{"compound": "In3GaTeSe3", "space_group": "Cm, No. 8", "system": "-1% strain applied along the [001] axis", "method": "PET-MAD-S 1.6+D3(BJ) (machine-learned potential)", "volume per atom [Å³ per atom]": 29.5}
{"compound": "A15 Nb3Ga", "method": "PET-MAD-S 1.6 (machine-learned potential)", "volume per atom [Å³ per atom]": 17.4, "measured": "volume 17.21 Å³/atom (diffraction)"}
{"compound": "GaAlAsSb", "space_group": "R3m", "system": "+0.8% biaxial strain in the (0001) plane", "method": "PBE", "volume per atom [Å³ per atom]": 27.0}
{"compound": "SnSiO4", "space_group": "Pmma", "method": "SevenNet-0 (machine-learned potential)", "volume per atom [Å³ per atom]": 22.7}
{"compound": "In2AlP3", "space_group": "P3m1", "method": "LDA", "volume per atom [Å³ per atom]": 23.0}
{"compound": "CdHg3Zn2O6", "space_group": "P3m1, No. 156", "system": "P = 12 GPa", "method": "r2SCAN", "volume per atom [Å³ per atom]": 13.8}
{"compound": "zinc tin nitride (ZnSnN2)", "space_group": "Pm, No. 6", "method": "LDA", "volume per atom [Å³ per atom]": 13.1}
{"compound": "SrPb", "space_group": "Cmcm, No. 63", "system": "+2% strain applied along the [100] axis", "method": "PBEsol", "volume per atom [Å³ per atom]": 35.8, "measured": "unstrained SrPb (Cmcm): volume 35.66 Å³/atom (diffraction)"}
{"compound": "Ag5NiSn2", "space_group": "Pmm2, No. 25", "system": "P = 12 GPa", "method": "r2SCAN", "volume per atom [Å³ per atom]": 16.1}
{"compound": "AgAl", "space_group": "Pmmn", "system": "+2.4% biaxial strain in the (010) plane", "method": "EAM (force field)", "remark": "doubtful: it relaxed to a cell whose proportions differ from the given one's by over 8%", "volume per atom [Å³ per atom]": 17.0, "measured": "unstrained AgAl (R-3m): volume 17.18 Å³/atom (diffraction)"}
{"compound": "pyrite-type platinum diphosphide", "method": "PET-OMat-S (machine-learned potential)", "volume per atom [Å³ per atom]": 15.8, "measured": "volume 15.40 Å³/atom (diffraction)"}
{"compound": "CrMoN2", "space_group": "P4/mmm, No. 123", "method": "PBEsol", "volume per atom [Å³ per atom]": 9.3}
{"compound": "MnFeGe2", "space_group": "P21", "system": "+1.6% uniaxial strain along [100]", "method": "PET-OMat-S (machine-learned potential)", "volume per atom [Å³ per atom]": 13.3}
{"compound": "B20 nickel monosilicide", "system": "under biaxial strain of +1.6% in the (001) plane", "method": "PET-MAD-S 1.6 (machine-learned potential)", "volume per atom [Å³ per atom]": 11.2, "measured": "unstrained NiSi (Pnma): volume 12.15 Å³/atom (diffraction)"}
{"compound": "In2AlAsSb2", "space_group": "I-4m2, No. 119", "method": "PET-OMAD-S (machine-learned potential)", "volume per atom [Å³ per atom]": 30.5}
{"compound": "MnFe2CoPd2", "space_group": "P2/m, No. 10", "method": "PBE", "volume per atom [Å³ per atom]": 13.5}